Computed values

thortveitite-type Sc<sub>2</sub>Ge<sub>2</sub>O<sub>7</sub> by LAK -> cell volume per atom 13 Å³/atom
Li<sub>2</sub>MgZnN<sub>2</sub> in R3m by mTASK -> harmonic average of the effective mass of holes over crystal directions 0.594 m_0
Pr<sub>2</sub>O<sub>2</sub>S in P-3m1, +0.5% biaxial strain in the (11-20) plane by PBEsol -> cell volume per atom 18 Å³/atom
ErZrCo<sub>2</sub> in P4/mmm by PBEsol (remark: doubtful) -> density of electronic states g(E) within roughly 0.2 eV on either side of the Fermi level 2.064 states/eV per atom
GaAlBP<sub>3</sub> in Imm2 by MACE-MPA-0 (machine-learned potential) (remark: without LO-TO splitting) -> highest-frequency Γ mode without LO–TO splitting 488 1/cm
TaGeBi in P4/nmm by vdW-DF3-opt2 -> density of electronic states g(E) within roughly 0.2 eV on either side of the Fermi level 0.357 states/eV per atom
Pb<sub>3</sub>Sn<sub>2</sub>HgS<sub>6</sub> in C2/m by PBEsol0 -> cell volume per atom 24 Å³/atom
Mg<sub>3</sub>Zn<sub>2</sub>Se<sub>2</sub>Te<sub>3</sub> in Imm2 by PET-OMat-S (machine-learned potential) -> cell volume per atom 30 Å³/atom
MgZnO2 in P3m1, +3% uniaxial strain along [11-20] by r²SCAN (remark: doubtful) -> harmonic average of the effective mass of holes over crystal directions 0.873 m_0
CaRhCoP<sub>2</sub> in I-4m2, +1.5% biaxial strain in the (100) plane, other dimensions held by BLYP -> spin polarisation near the Fermi level 19.38 %, max. atomic spin moment m<sub>s</sub> 0.558 μB
CO2 in Pbcn, at 4.5 GPa by LDA -> cell volume per atom 10 Å³/atom [experimental value: CO2 (Pa-3) at ambient pressure: volume 14.82 Å³/atom (150 K, diffraction)]
InGa<sub>2</sub>AlAs<sub>4</sub> in I-4 by HSE06 -> ΔH<sub>f</sub> -0.5 eV atom⁻¹
MgPbS<sub>2</sub> in Pmc2<sub>1</sub>, on the lattice of MgHgS2 by HSE06 -> calculated band gap 1.4 eV
BaCuSnF<sub>6</sub> in C2 by HSE06 -> max. atomic spin moment m<sub>s</sub> 0.820 μB, median photon energy hν for optical transitions 11.89 eV
Rb<sub>2</sub>NiCl<sub>5</sub> in I4mm by LDA (remark: doubtful: it includes the strain energy of another functional's geometry) -> ΔH<sub>f</sub> -1.5 eV atom⁻¹
TiS in P-6m2 by PBEsol -> elastic-constant Debye temperature T<sub>D</sub> 666.6 K
Cs<sub>2</sub>PdIClBr<sub>2</sub> in Pm by HSE06 -> cell volume per atom 44 Å³/atom
Cs<sub>2</sub>FeBrF<sub>6</sub> in I4/mmm, -1.2% uniaxial strain along [110] by PBEsol -> magnetization M 0.5 μB/atom
B2 VRu by HSE06 -> elastic stiffness coefficient c<sub>44</sub> 78.10 GPa, Poisson's ratio (Voigt–Reuss–Hill average) 0.383, longitudinal wave velocity of the polycrystalline aggregate 6.325 km/s, speed of sound (shear waves, polycrystal) 2.753 km/s, elastic-constant Debye temperature T<sub>D</sub> 392.8 K
SrGeBr6 in Fm-3m by r2SCAN-L -> ΔH<sub>f</sub> -1.1 eV atom⁻¹
VNiGe in Pnma by BEEF-vdW (remark: doubtful: it includes the strain energy of another functional's geometry) -> ΔH<sub>f</sub> -0.3 eV atom⁻¹
UCu<sub>2</sub>Si<sub>2</sub> in I4/mmm by MACE-MPA-0 (machine-learned potential) -> cell volume per atom 16 Å³/atom [experimental value: volume 15.75 Å³/atom (diffraction)]
Ga<sub>2</sub>AlAs<sub>3</sub> in I-4m2, +2.4% biaxial strain in the (001) plane, other dimensions held by GFN1-xTB (tight binding) (remark: without LO-TO splitting) -> highest-frequency Γ mode without LO–TO splitting 309 1/cm
AgPtB in P-3m1, -1% uniaxial strain along [11-20] by r²SCAN -> uniaxial tensile stress (negative in compression) -0.092 GPa